Simulation summary

## Cd2SiGeO6 [R-3], R-3 order with 100% unlike pairs
vdW-DF3-opt2 results
calculated band gap: 2.0 eV

## monoclinic lanthanum tantalate [P2_1/c]
HSE06+BSE results
remark: doubtful
binding energy of the lowest direct exciton: 0.568 eV
refractive index at 589 nm with excitons: 2.270

## B4BiAsSb2 [Amm2], (001) in-plane biaxial strain of +1.6%
GW (G0W0 from HSE06) results
calculated smallest direct gap: 0.925 eV
median energy of the optical transitions: 5.233 eV

## niobium trialuminide (NbAl3) [Pmm2]
WC results
density of states within about 0.2 eV of the Fermi level: 0.377 states/eV per atom
mean Fermi velocity: 3.885 10⁵ m/s
energy relative to the Pm-3m structure: 24.74 meV/atom

## BaLaGe2 [Cmcm]
WC results
density of states within about 0.2 eV of the Fermi level: 0.673 states/eV per atom

## Sc2Ni2Se7 [Fd-3m]
HSEsol results
calculated band gap: 0.0 eV

## ZnAlInS2Te2 [C2]
DFT (PBEsol) results
volume: 27 Å³ per atom

## Al5P3As2 [C2]
HSE06@PBE results
calculated smallest direct gap: 2.590 eV

## Nb6Al2C [I4/mmm]
DFT (PBEsol) results
volume: 16 Å³ per atom

## A15 trichromium silicide, (001) in-plane biaxial strain of +3%
WC results
calculated band gap: 0.0 eV
experimental value: unstrained Cr3Si (A15, Pm-3n): band gap = 0 eV (metallic, no gap)

## In2Si4O11 [P-1]
MACE-MPA-0+D3(BJ) (machine-learned potential) results
lowest optical phonon at the zone centre (negative if imaginary): -229.0 cm⁻¹

## Co4Ga3Sn [P4/mmm], -0.75% uniaxial strain along [100]
PET-OMAD-S (machine-learned potential) results
volume: 12 Å³ per atom

## Cu2CdSnSeTe3 [Cm]
MACE-MPA-0 (machine-learned potential) results
bulk modulus: 43 GPa

## SrNiYTaO6 [F-43m]
PBEsol+SOC results
magnetic moment: 0.2 μB per atom

## In4BiAs2Sb [C2]
DFT (r2SCAN) results
density: 5.987 g/cm³
mean distance to the nearest neighbour: 2.729 Å
lattice constant a: 6.381 Å
lattice constant b: 19.12 Å
lattice constant c: 12.82 Å
β of the conventional cell: 90.00 °

## TiPo [P63/mmc]
DFT (r2SCAN) results
density: 8.958 g/cm³
mean distance to the nearest neighbour: 2.924 Å
lattice constant a: 3.727 Å
lattice constant c: 7.917 Å
mean distance from the Ti site to its 6 nearest neighbours: 2.924 Å
experimental value: a = 3.992, c = 6.569 Å (NiAs type, 298 K)

## Fe5CoPt6 [Immm]
DFT (r2SCAN) results
volume: 14 Å³ per atom

## Ir2PtPd [P4/mmm]
DFT (PBEsol) results
formation energy: 0.1 eV per atom

## PbTi2GeO6 [Fm-3m], P = 8 GPa
WC results
calculated smallest direct gap: 1.756 eV

## SrMgAg5 [I-4m2], under biaxial strain of +1% in the (001) plane, other dimensions fixed
DFT (r2SCAN) results
density of states within about 0.2 eV of the Fermi level: 0.364 states/eV per atom
energy relative to the unstrained cell: 1.940 meV/atom
mean in-plane stress, positive in tension: 1.481 GPa

## TaCoNi2 [P4/mmm]
EAM (force field) results
lowest optical phonon at the zone centre (negative if imaginary): 155.4 cm⁻¹

## C3H6MoN2O6 [P2_1/m]
DD-RSH-CAM results
calculated band gap: 6.0 eV

## In4SeS [R-3m]
DFT (r2SCAN) results
volume: 27 Å³ per atom

## magnesium metagermanate (MgGeO3) [R3], under biaxial strain of -3.6% in the (0001) plane, other dimensions fixed
DFT (r2SCAN) results
calculated band gap: 4.1 eV
experimental value: unstrained MgGeO3 (Pbca): optical gap = 5.68 eV (polycrystal, 295 K, diffuse reflectance)

## copper(II) sulfide (CuS) [R3m]
hybrid DFT (HSE06) results
density of states within about 0.2 eV of the Fermi level: 0.586 states/eV per atom

## Sr4Au3Sn [Pmm2]
hybrid DFT (HSE06) results
remark: doubtful: it includes the strain energy of another functional's geometry
formation energy: -0.7 eV per atom

## CaInF6 [Fm-3m], +1.5% biaxial strain in the (001) plane
DFT (r2SCAN) results
volume: 21 Å³ per atom

## In7GaSb8 [P-4m2], under uniaxial strain of +1.6% in the [110] direction
DFT (r2SCAN) results
energy relative to the unstrained cell: 1.015 meV/atom
uniaxial stress, positive in tension: 0.652 GPa

## HfPtO4 [I41md]
HSE06+D3 results
calculated band gap: 2.8 eV

## Cd5S4Se [R3m], -1% biaxial strain in the (0001) plane
DFT (LDA) results
calculated band gap: 0.4 eV

## LaRuAl [C2/m]
DFT (PBEsol) results
bulk modulus: 78 GPa

## CoPt3 [Pm-3m]
optB88-vdW results
bulk modulus: 223 GPa